DFT results

DFT-PBE predicts that the Ge5Si (010) surface (space group Imm2, No. 44) (slab thickness 6.1 Å, H-passivated) has a computed minimum direct energy gap of 1.511 eV.
HSE06@PBE predicts that the T2-Al2MgC2 (10-11) surface (film thickness 7.9 Å) has a computed minimum direct energy gap of 2.412 eV.
PBE0@PBE gives the Li4PCl (11-20) surface (space group R-3m, No. 166) (film thickness 6.3 Å) a computed minimum direct energy gap of 2.653 eV.
WC gives the WTiO5 (100) surface (space group Pmn21, No. 31) (film thickness 5.7 Å) a computed minimum direct energy gap of 2.184 eV.
HSE06@PBE predicts that the (11-20) surface of Ag2BrI (space group R3m) (8.9 Å film) has a computed minimum direct energy gap of 2.829 eV.
DFT-HSE06 predicts that the ordered Sn0.5Ge0.5Te (110) surface (space group P4/mmm, No. 123) (film thickness 9.2 Å) (remark: doubtful: the step to a band edge, which was taken from another method's bands, may not hold here) has a computed minimum direct energy gap of 0.298 eV.
HSE06@PBE gives the (11-20) surface of In2AlP2As (space group P3m1) (4.2 Å film) a computed minimum direct energy gap of 2.688 eV.
DFT-PBE predicts that Ca3BN3 (space group P4/mmm, No. 123) has a computed minimum direct energy gap of 0.575 eV.
DFT-PBEsol gives a (0001) film of SiO2 (~7 Å thick, outermost O replaced by S) a computed minimum direct energy gap of 2.702 eV.
rev-vdW-DF2 gives a sheet of beta-GaSe (3 ML) a computed minimum direct energy gap of 1.210 eV. As measured, bulk GaSe (P63/mmc) has a smallest direct gap of 1.97 eV (powder, diffuse reflectance).
SCAN predicts that the Mg2Si (110) surface (space group Fm-3m, No. 225) (film thickness 6.7 Å) (remark: doubtful: the gap is so narrow that the bands may be crossed or inverted) has a computed minimum direct energy gap of 0.106 eV. As measured, bulk Mg2Si (antifluorite, Fm-3m) has a smallest direct gap of 2.27 eV (E0 transition at k = 0, tentative assignment, electroreflectance).
DFT-HSE06 gives the Ge (001) surface (slab thickness 18.7 Å, H-passivated) a computed minimum direct energy gap of 1.166 eV.